| formula | space group | system | method | remark | calculated smallest direct gap [eV] | lab value |
|---|---|---|---|---|---|---|
| trigonal Se | P3221 | - | PBE+D3 | - | 0.704 | smallest direct gap 1.95 eV (at an unstated temperature) |
| GaSrLiP₂ | No. 119 | +2% uniaxial strain along [110], other dimensions held | PBE | - | 0.881 | - |
| TiSrO₃ | No. 38 | -0.8% uniaxial strain along [100] | PBEsol | doubtful: the cell may not be fully relaxed | 2.328 | unstrained TiSrO3 (cubic perovskite, Pm-3m): smallest direct gap 3.75 eV (Γ-Γ) |
| Sn₃CdO₄ | No. 99 | - | HSE06@PBE | - | 1.804 | - |
| Al₄TeSe₂S | No. 156 | -1.5% biaxial strain in the (0001) plane | PBE0 | - | 2.760 | - |
| Mo₃CrO₁₂ | No. 6 | - | HSE06 | - | 2.607 | - |
| Hf₃Sr₂BaO₉ | No. 123 | - | optB88-vdW | - | 3.953 | - |
| HfSiC₂ | No. 156 | - | PBE0@PBE | - | 2.589 | - |
| hexagonal ZnLiSb | No. 186 | - | PBE | - | 0.438 | - |
| hexagonal diamond Si | No. 194 | - | LDA | - | 1.074 | Si (Fd-3m): smallest direct gap 3.5 eV (298 K, at zone centre) |
| ordered Cd₀.₇₅Zn₀.₂₅S | No. 156 | on the lattice of Cd3ZnSe4 | PBE0@PBE | - | 2.621 | - |
| galena (PbS) | Fm-3m | - | PBE | - | 0.496 | smallest direct gap 0.41 eV (rocksalt, 300 K) |
| ordered Si₀.₅Ge₀.₅ | No. 38 | - | PBE | - | 0.469 | - |
| rutile HfO₂ | - | - | GW (G₀W₀@PBE) | - | 5.735 | HfO2 (monoclinic, P21/c): smallest direct gap 5.61 eV (powder, 300 K, diffuse reflectance) |
| MgGe2ZrO5 | P3m1 | +1.5% biaxial strain in the (0001) plane | HSE06@PBE | - | 2.634 | - |
| ordered Sc₂Se₁.₅Te₁.₅ | No. 5 | - | PBEsol | - | 0.748 | - |